{"compound": "ClO3Sr2Tl", "space_group": "P-6m2", "system": "pH: 7", "method": "a Pourbaix diagram (r2SCAN, with tabulated energies of ions and oxides)", "ΔG_pbx (pH 7, 1.23 V) [eV per atom]": 0.46, "fraction of non-O, non-H atoms dissolved or released as gas at pH 7 and 1.23 V [%]": 75}
{"compound": "As2O7Sn", "space_group": "P2_1/c", "method": "r2SCANh", "net magnetic moment μ [μB/atom]": 0.00}
{"compound": "Co2Ge2Zr", "space_group": "I4/mmm", "method": "r²SCAN", "crystal density [g cm⁻³]": 8.19, "decomposition energy ΔE_d (compound minus competing phases) [meV atom⁻¹]": 47, "crystal binding energy relative to isolated atoms [eV per atom]": 4.99}
{"compound": "PbV2O6", "space_group": "Cc", "system": "no spin", "method": "r²SCAN", "atomic volume [Å^3/atom]": 13.8}
{"compound": "AlCuO4Sr2", "space_group": "P4/mmm", "method": "r2SCAN+rVV10", "calculated smallest direct band-gap energy E_g,dir [eV]": 2.20}
{"compound": "MoNaSe2", "space_group": "P-1", "method": "HSEsol", "atomic volume [Å^3/atom]": 19.1}
{"compound": "YFe", "space_group": "I41/amd", "method": "r²SCAN", "crystal density [g cm⁻³]": 5.43, "decomposition energy ΔE_d (compound minus competing phases) [meV atom⁻¹]": 131, "crystal binding energy relative to isolated atoms [eV per atom]": 4.27, "density of states at the Fermi energy [per eV per atom]": 0.72}
{"compound": "Mn2CrHf2N5", "space_group": "R3m", "method": "r2SCAN+rVV10", "maximum local moment m_max [Bohr magnetons]": 4.01, "saturation magnetization [T]": 0.00, "ferromagnetic stabilization energy relative to the lowest competing magnetic order [meV per magnetic atom]": -115.5}
{"compound": "SnY3", "space_group": "P6_3/mmc", "method": "GGA-PBE", "formation energy per atom [eV per atom]": -0.41}
{"compound": "YZnGaO4", "space_group": "R3m", "method": "HSE", "calculated electronic band gap [eV]": 4.06}
{"compound": "F6MnSc", "space_group": "C2/m", "method": "r2SCAN+U", "remark": "the magnetic order is undecided", "net magnetic moment μ [μB/atom]": 0.50}
{"compound": "B2Lu4O9", "space_group": "P2_1/c", "method": "HSE", "atomic volume [Å^3/atom]": 11.4}
{"compound": "CrMn4Se5", "space_group": "C222_1", "method": "r²SCAN", "transport spin polarization for the optimal current direction [%]": 0.0, "maximum altermagnetic spin splitting [eV]": 0.00, "mean altermagnetic band splitting [eV]": 0.000, "energy by which the lowest altermagnetic ordering is favored over its best non-AM competitor [meV per magnetic atom]": -30.0}
{"compound": "AgBiBr6Cs2", "space_group": "C2", "experiment": "AgBiBr6Cs2 (cubic double perovskite, Fm-3m): band gap 2.22 eV (powder, UV-Vis absorption)", "method": "HSEsol", "calculated electronic band gap [eV]": 1.56}
{"compound": "AsSSc", "space_group": "P4/nmm", "method": "GGA-PBE", "net magnetic moment μ [μB/atom]": 0.00}
{"compound": "Si2CNF", "space_group": "P3m1", "method": "HSE", "calculated smallest direct band-gap energy E_g,dir [eV]": 5.05}